Computed values

According to HSE06, Al₅P₃As₂ [No. 44] (at a pressure of 4 GPa) has a cell volume per atom of 20 Å^3/atom.

At the r2SCAN level, Sn₂PbTe₃ [No. 164] shows a cell volume per atom of 33 Å^3/atom.

According to r2SCAN+SOC, ScZr2N [Cmmm] has a cell volume per atom of 18 Å^3/atom.

At the r2SCAN level, Hf₆C [No. 162] shows a cell volume per atom of 20 Å^3/atom.

At the HSE06 level, In₂Ag₂MgSr [No. 12] shows a cell volume per atom of 25 Å^3/atom.

At the HSE06 level, MgS [F-43m] shows a cell volume per atom of 23 Å^3/atom. Experiment gives MgS (Fm-3m) a volume of 17.61 Å³/atom (diffraction).

At the PBEsol level, Ca₄PoTe₃ [No. 221] shows a cell volume per atom of 32 Å^3/atom.

At the N12 level, Pt₅Si [No. 2] shows a cell volume per atom of 15 Å^3/atom.

At the r2SCAN level, PdNi5 [Cmmm] shows a cell volume per atom of 11 Å^3/atom.

At the PBEsol level, CuCs₅Sb₂ [No. 166] shows a cell volume per atom of 42 Å^3/atom.

At the MACE-MPA-0 (machine-learned potential) level, cubic cadmium peroxide [No. 205] shows a cell volume per atom of 13 Å^3/atom.

At the PBEsol level, Zr4RuPd [P4/mmm] shows a cell volume per atom of 19 Å^3/atom.

According to GFN1-xTB (tight binding), GaAlP2 [C2/m] has a cell volume per atom of 23 Å^3/atom.

According to optB88-vdW, Na₅NCl₂ [No. 166] has a cell volume per atom of 21 Å^3/atom.

According to r2SCAN, Ba₄Se₃SI₄ [No. 5] has a cell volume per atom of 39 Å^3/atom.

At the r2SCAN-L level, HfV2C2N [P3m1] shows a cell volume per atom of 10 Å^3/atom.

At the r2SCAN level, ScCo2Sn [Fm-3m] (at 20 GPa) shows a cell volume per atom of 13 Å^3/atom. In experiments on ScCo2Sn (Fm-3m) at ambient pressure, the volume is 14.81 Å³/atom (diffraction).

At the PBEsol level, HfZn₂O₄ [No. 12] ((010) in-plane biaxial strain of +0.5%) shows a cell volume per atom of 13 Å^3/atom.

According to HSE06, SnRhSr [No. 129] has a cell volume per atom of 26 Å^3/atom.

At the vdW-DF3-opt1 level, RhLaTe [No. 216] shows a cell volume per atom of 25 Å^3/atom.

According to r2SCAN, TaNiAs [P63/mmc] has a cell volume per atom of 14 Å^3/atom.

According to r2SCAN+rVV10, MoTiS₃Te [No. 156] has a cell volume per atom of 20 Å^3/atom.

According to r2SCAN, HgPb2Sn2Te5 [Imm2] has a cell volume per atom of 32 Å^3/atom.

According to LDA, Fe₂RbAs₂ [No. 139] (remark: doubtful: it relaxed to a cell whose proportions differ from the given one's by over 8%) has a cell volume per atom of 19 Å^3/atom.